When Sr2YSbO6 [I4/m] is calculated with MACE-MPA-0 (machine-learned potential) (remark: without LO-TO splitting), the highest Γ-point phonon frequency is 730 1/cm.

When cubic PtSiV [F-43m, No. 216] is calculated with DFT-PBEsol, the elastic-constant Debye temperature TD is 288.8 K.

Measurements on unstrained GeO2 (rutile, P42/mnm) find a band gap of 4.68 eV. When rutile GeO2 [P42/mnm, No. 136] (+1.5% shear strain between [110] and [001]) is calculated with LDA (VWN), the theoretical band gap is 1.10 eV.

We ran DFT-PBE on monoclinic Ge5Pb [C2/m, No. 12] (+3% uniaxial strain along [100], other dimensions held) and found that its electronic density of states near the Fermi level (within about 0.4 eV) is 0.234 states/eV per atom and its longitudinal stress in uniaxial tension (+) or compression (−) is 2.487 GPa.

We ran PBE0@PBE on chalcopyrite NaPN2 [I-42d] (-1.6% biaxial strain in the (001) plane) and found that its theoretical band gap is 6.83 eV.

When trigonal AlAs3Ga2 [P3m1, No. 156] (-0.8% biaxial strain in the (10-10) plane) is calculated with DFT-PBE, the cell volume per atom is 23.6 Å^3/atom.

We ran DFT-PBEsol on cubic Hf2O6PbSr [Fm-3m, No. 225] and found that its density is 8.997 g/cm^3, its average nearest-neighbour interatomic distance is 2.221 Å, its unit cell dimension a is 8.204 Å and its Pb-site bond length averaged over the 12 nearest neighbours is 2.900 Å.

When ilmenite-type GeMnO3 [R-3, No. 148] (at 15 GPa) is calculated with DFT-HSE06, the total magnetic moment per atom is 0.00 Bohr magnetons per atom.

When trigonal CSi2 [P3m1, No. 156] is calculated with DFT-PBEsol, the electronic density of states near the Fermi level (within about 0.2 eV) is 0.191 states/eV per atom.

When cubic AlIn3P4 [P-43m, No. 215] is calculated with DFT (LDA) (remark: doubtful: it includes the strain energy of another functional's geometry), the enthalpy of formation is -0.30 eV atom⁻¹.

When tetragonal Ge2O8TiZr [I-4m2, No. 119] is calculated with r2SCAN+rVV10 (remark: doubtful), the hole conductivity effective mass (directional harmonic mean) is 2.238 m₀.

When orthorhombic Al6Ru3Ti [Amm2, No. 38] (at 5 GPa) is calculated with DFT-PBEsol, the theoretical band gap is 0.00 eV.

We ran DFT-PBEsol on orthorhombic Ti3Zn [Pmm2, No. 25] (+1.5% biaxial strain in the (001) plane) and found that its unit cell dimension a is 2.821 Å, its unit cell dimension b is 4.727 Å, its cell length c is 4.828 Å, its density is 5.391 g/cm^3, its average nearest-neighbour interatomic distance is 2.763 Å and its minimum first-shell coordination distance d_min of Zn is 2.741 Å.

When orthorhombic GeO8SiSn2 [Pmmm, No. 47] (+1% biaxial strain in the (001) plane, other dimensions held) is calculated with HSE06@PBE, the theoretical band gap is 2.67 eV.

When rhombohedral MoNbS2Se2 [R3m, No. 160] is calculated with rev-vdW-DF2, the electronic density of states near the Fermi level (within about 0.2 eV) is 0.457 states/eV per atom.

We ran SevenNet-l3i5 (machine-learned potential) on rhombohedral Cl3Cs2I3Tl2 [R3m, No. 160] (-1% biaxial strain in the (0001) plane) and found that its cell volume per atom is 44.8 Å^3/atom.

We ran DFT-r2SCAN on orthorhombic Nb3O8W [Cmmm, No. 65] (+1.5% biaxial strain in the (100) plane, other dimensions held) and found that its electronic density of states near the Fermi level (within about 0.4 eV) is 0.415 states/eV per atom and its average in-plane stress (tensile positive) is 8.945 GPa.

When monoclinic Se7TeW4 [Pm, No. 6] (-1.6% biaxial strain in the (001) plane) is calculated with GFN1-xTB (tight binding) (remark: doubtful: it relaxed to a cell whose proportions differ from the given one's by over 8%), the cell volume per atom is 18.4 Å^3/atom.

When monoclinic FeMo3N4 [P2/m, No. 10] (+3% uniaxial strain along [010], other dimensions held) is calculated with DFT-PBE, the total magnetic moment per atom is 0.33 Bohr magnetons per atom.

We ran rev-vdW-DF2 on tetragonal O6Pb2TiZr [P4mm, No. 99] (-3% biaxial strain in the (100) plane, other dimensions held) and found that its hole conductivity effective mass (directional harmonic mean) is 0.489 m₀, its energy difference ΔE with respect to the unstrained lattice is 22.42 meV per atom and its average in-plane stress (tensile positive) is -9.479 GPa.

We ran DFT-r2SCAN on monoclinic CuRh [Cm, No. 8] (remark: doubtful: it includes the strain energy of another functional's geometry) and found that its enthalpy of formation is 0.06 eV atom⁻¹.

We ran DFT (LDA) on rhombohedral Cd2GeO6Sn [R3, No. 146] (+2.4% biaxial strain in the (0001) plane, other dimensions held) and found that its CBM effective mass is 0.11 m₀.

When tetragonal AlLa2O6Sc [P4/mbm, No. 127] is calculated with DFT-PBEsol, the density is 6.238 g/cm^3, the average nearest-neighbour interatomic distance is 2.048 Å, the unit cell dimension a is 5.512 Å and the cell length c is 7.811 Å.

We ran GFN1-xTB (tight binding) on rhombohedral MgO8Ti4 [R-3m, No. 166] (+1% biaxial strain in the (0001) plane) and found that its electronic density of states near the Fermi level (within about 0.4 eV) is 0.644 states/eV per atom, its energy difference ΔE with respect to the unstrained lattice is 1.453 meV per atom and its average in-plane stress (tensile positive) is 2.296 GPa.

When GeBi3SbS7 [P3m1] is calculated with HSE06@PBE, the theoretical minimum direct energy gap is 0.968 eV.

When trigonal NbS3TeW [P3m1, No. 156] (-2% biaxial strain in the (0001) plane) is calculated with PBE+D3(BJ), the unit cell dimension a is 3.164 Å, the cell length c is 12.89 Å, the density is 7.439 g/cm^3, the average nearest-neighbour interatomic distance is 2.495 Å, the minimum first-shell coordination distance d_min of Te is 2.889 Å and the longest Te bond length in the first coordination shell is 2.889 Å.

We ran DFT-PBE on LuGaO3 [P63/mmc] (+2.25% shear strain between [0001] and [11-20]) and found that its CBM effective mass is 0.31 m₀.

In the lab, GaP (F-43m) shows a volume of 20.24 Å³/atom (diffraction). We ran PET-MAD-S 1.6 (machine-learned potential) on wurtzite GaP [P63mc] and found that its cell volume per atom is 20.2 Å^3/atom.

We ran DFT-PBE on Heusler MnPd2Ge [Fm-3m] (remark: without LO-TO splitting) and found that its highest Γ-point phonon frequency is 194 1/cm.

When rhombohedral Mg5Pb [R32, No. 155] is calculated with DFT (LDA), the theoretical band gap is 0.00 eV.

When monoclinic CdMnO2 [C2/m, No. 12] is calculated with DFT-PBE, the minimum first-shell coordination distance d_min of Cd is 2.397 Å and the longest Cd bond length in the first coordination shell is 2.408 Å.

We ran DFT-PBE on SiGe [P3m1] (at 4 GPa) and found that its dilatation ΔV/V is -4.681 %.